compound, symmetry, case, measured, functional, remark, result
tetragonal zirconium(IV) silicate (ZrSiO₄), "I4₁/amd, #141", "(100) biaxial strain, ε∥ = +1.5%, ε⊥ = 0", -, rigid-ion Morse (force field), -, energy difference ΔE with respect to the unstrained lattice 9.140 meV per atom; average of the two in-plane principal stresses (tension taken as positive) 8.555 GPa
tetragonal intermetallic Ni₅Au₃, "I4/mmm, #139", -, -, PBEsol, -, DOS near EF (about ±0.2 eV) 1.576 states/eV per atom; near-EF spin polarization -76.64 %; maximum site-projected spin moment 0.649 μ_B
CoAl5, R-3c, -, -, PBEsol, -, lattice constant a 4.668 Å; c-axis length 27.20 Å; ρ_calc 3.763 g/cm3; average nearest-neighbour interatomic distance 2.675 Å
cubic perovskite barium zirconium oxide, -, "biaxial ε∥ = -1%, (111) plane", -, optB88-vdW, -, energy difference ΔE with respect to the unstrained lattice 2.950 meV per atom; average of the two in-plane principal stresses (tension taken as positive) -3.141 GPa
monoclinic HfSi₂N₄, "Cc, #9", uniaxial strain ∥ [100]: -3.6%, -, PBE, -, lattice constant a 6.044 Å; b lattice parameter 9.761 Å; c-axis length 5.732 Å; ρ_calc 6.443 g/cm3; average nearest-neighbour interatomic distance 1.758 Å; min. Si–1NN distance 1.665 Å
orthorhombic hafnium tungsten oxide Hf₃WO₈, "Amm2, #38", -, -, PBEsol, doubtful, DOS near EF (about ±0.4 eV) 0.366 states/eV per atom
rhombohedral PbCdSeTe, "R3m, #160", uniaxial strain ∥ [112̄0]: -3%, -, mBJ, -, theoretical min. direct gap 1.494 eV
monoclinic scandium aluminum nitride Sc₃AlN₄, "P2₁/m, #11", -, -, PBEsol, -, mean atomic volume 10.5 Å³ per atom
hexagonal indium gallium aluminum oxide In₂GaAlO₆, "P6̄m2, #187", "(0001) biaxial strain, ε∥ = -2.25%, ε⊥ = 0", -, PBE, -, average electron effective mass 0.24 m_0
rhombohedral indium scandium zinc oxide InScZnO₄, "R3m, #160", "biaxial ε∥ = +1%, (0001) plane", -, LDA, -, (0001) out-of-plane strain -0.899 %
trigonal tin bismuth telluride SnBi₄Te₇, "P3̄m1, #164", "biaxial ε∥ = +1.5%, (0001) plane", -, GFN1-xTB (tight binding), -, mean atomic volume 29.7 Å³ per atom
rock-salt YS, Fm-3m, -, "shear modulus = 48.88 GPa (NaCl type, polycrystal), Young's modulus = 125.5 GPa (single crystal, isotropic average of ultrasonic single-crystal elastic constants), C11 = 250 GPa, C12 = 20 GPa", r2SCAN, -, DOS near EF (about ±0.2 eV) 0.440 states/eV per atom; average Fermi velocity 9.024 10⁵ m/s; shear modulus (VRH average) 49.65 GPa; Hill-averaged Young's modulus 127.8 GPa; C11 245.8 GPa; C12 27.45 GPa
tetragonal Nb₂TaCN₂, "I4mm, #107", at the lattice parameters of Nb₂VCN₂, -, PBEsol, -, DOS near EF (about ±0.2 eV) 0.397 states/eV per atom
rhombohedral lithium tantalum oxide Li₇TaO₆, "R3, #146", "biaxial ε∥ = +1.5%, (0001) plane", -, r2SCAN, -, hole effective mass (harmonic mean over directions) 1.214 m_0
rhombohedral Li₂TaPO₆, "R3̄, #148", -, -, PBE, -, lowest zone-center optical phonon frequency (negative if imaginary) 110.2 cm^-1
trigonal Zn₂SSe, "P3m1, #156", uniaxial strain ∥ [0001]: -2.25%, -, HSE06@PBE, -, theoretical energy band gap 2.75 eV
tetragonal lanthanum silver titanium oxide LaAgTi₂O₆, "P4/mmm, #123", "biaxial ε∥ = +2.4%, (001) plane", -, PBEsol, -, theoretical energy band gap 1.75 eV
orthorhombic dysprosium iron carbide Dy₂FeC₄, "Ibam, #72", -, -, PBE, -, lattice constant a 7.461 Å; b lattice parameter 9.637 Å; c-axis length 5.034 Å
LaRhGe3, I4mm, -2.4% biaxial strain in the (110) plane, "unstrained LaRhGe3 (body-centred tetragonal, non-centrosymmetric, I4mm): a = 4.419, c = 10.049 Å (300 K, powder XRD)", r2SCAN, -, lattice constant a 4.435 Å; c-axis length 9.837 Å; ρ_calc 7.898 g/cm3; average nearest-neighbour interatomic distance 2.563 Å; min. Ge–1NN distance 2.384 Å; maximum first-shell Ge–neighbour separation r_max 2.693 Å
hexagonal molybdenum vanadium telluride Mo₃VTe₈, "P6̄m2, #187", "biaxial ε∥ = -3%, (0001) plane", -, LDA, -, net magnetic moment μ 0.07 μB per atom
FeCo2NiB2, Cm, -, -, PET-OMat-S (machine-learned potential), -, bulk modulus B0 254 GPa
tetragonal calcium cadmium oxide CaCdO₂, "P4/mmm, #123", "biaxial ε∥ = +1.2%, (001) plane", -, PET-OMAD-S (machine-learned potential), -, mean atomic volume 13.4 Å³ per atom
trigonal tantalum zirconium phosphide TaZrP₂, "P3m1, #156", at a pressure of 6 GPa, -, LDA, -, mean atomic volume 19.3 Å³ per atom
rhombohedral nickel cobalt oxide NiCoO₂, "R3̄m, #166", "biaxial ε∥ = +0.75%, (0001) plane", -, MACE-MPA-0 (machine-learned potential), -, energy difference ΔE with respect to the unstrained lattice 0.806 meV per atom; average of the two in-plane principal stresses (tension taken as positive) 1.578 GPa